With DFT (r2SCAN), we obtain for LuTe2 in Pnnm an E_form of -1.25 eV per atom.
With r2SCAN+rVV10, we obtain for orthorhombic Al2SbAs in Pmn21, orthorhombic an E_form of -0.38 eV per atom.
With DFT (r2SCAN), we obtain for hexagonal indium monotelluride (InTe) in P63/mmc, hexagonal an E_form of -0.48 eV per atom. Experimentally, InTe (I4/mcm) has a formation enthalpy of -17.2 kcal/mol, or -0.373 eV/atom (298 K).
Calculations on tetragonal Mn11Co3Au6 in P4mm, tetragonal with DFT (r2SCAN) yield an E_form of -0.22 eV per atom.
Calculations on Rb2UO4 in I4/mmm with DFT (r2SCAN) yield an E_form of -2.84 eV per atom. As measured, it has a formation enthalpy of -1923 kJ/mol, or -2.847 eV/atom (298.15 K, solution calorimetry).
Calculations on rhombohedral Cd2Cr3IrS8 in R-3m, rhombohedral with DFT (r2SCAN) yield an E_form of -0.90 eV per atom.
With DFT (r2SCAN), we obtain for monoclinic SrY2Zr6N9 in C2/m, monoclinic an E_form of -1.85 eV per atom.
With DFT (r2SCAN), we obtain for β-Ag2Te in P21/c an E_form of -0.09 eV per atom. Experimentally, Ag2Te (P21/c) has a formation enthalpy of -37.2 kJ/mol, or -0.129 eV/atom (298 K).
Calculations on Ag2GeS3 in Cmc21 with hybrid DFT (HSE06) yield an E_form of -0.31 eV per atom. Experiment gives it a formation enthalpy of -198 kJ/mol (298 K, EMF).
With r2SCAN+rVV10, we obtain for tetragonal silicon diselenide (SiSe2) in I41/a, tetragonal an E_form of -0.49 eV per atom. As measured, SiSe2 (phase not stated) has a formation enthalpy of -177.6 kJ/mol (single crystal, 298.15 K, fluorine combustion calorimetry).
Calculations on CoSiTe in P21/c with r2SCAN+rVV10 yield an E_form of -0.18 eV per atom.
Calculations on tetragonal MgBeTe2 in I-42d, tetragonal with hybrid DFT (HSE06) yield an E_form of -0.73 eV per atom.
With DFT (r2SCAN), we obtain for rhombohedral CsMg2(BF4)5 in R3m, rhombohedral an E_form of -3.25 eV per atom.
With DFT (r2SCAN), we obtain for NaInSe in Cmcm an E_form of -0.88 eV per atom.
Calculations on trigonal BiAlTeO6 in P312, trigonal with DFT (r2SCAN) yield an E_form of -1.83 eV per atom.
With r2SCAN+rVV10, we obtain for alpha-elemental mercury (spin polarisation off) an E_form of 0.00 eV per atom.